Np3Tl (Pm-3m): calculated and measured properties

Lattice constant a
- expt.: 4.712 Å (diffraction)
- calculated, DFT (PBEsol): 4.522 Å

Volume
- expt.: 26.16 Å³/atom (diffraction)
- calculated, PET-OMat-S (machine-learned potential): 25.31 Å³/atom
- calculated, DFT (PBEsol): 23.12 Å³/atom
- calculated, HISS: 30.59 Å³/atom
- calculated, hybrid DFT (HSE06): 29.86 Å³/atom
- calculated, DFT (r2SCAN): 26.71 Å³/atom